TaVGe (space group Imma), -0.8% uniaxial strain along [100] by PET-OMat-S (machine-learned potential) => volume 15.3 A^3/atom
MnCo4Ga5 (space group P4/mmm, tetragonal) by PBEsol => volume 11.7 A^3/atom
CuCaAlSe3 (space group Cm) by SG4 => volume 24.9 A^3/atom
Ta5Cr4Ni (space group P4/mmm, tetragonal) by HISS => volume 14.5 A^3/atom
AgNbWO6 (space group P-42_1m, tetragonal) by HSE06 => volume 12.9 A^3/atom
MoSiC2 (space group P-4m2), at 2.5 GPa by LDA => volume 11.3 A^3/atom
SnS (space group P6_3mc, hexagonal) by r2SCAN => volume 30.8 A^3/atom [lab value: SnS (Pnma): volume = 24.19 Å³/atom (diffraction)]
SrCoSn2Ge (space group I4mm, tetragonal) by PBEsol => volume 21.9 A^3/atom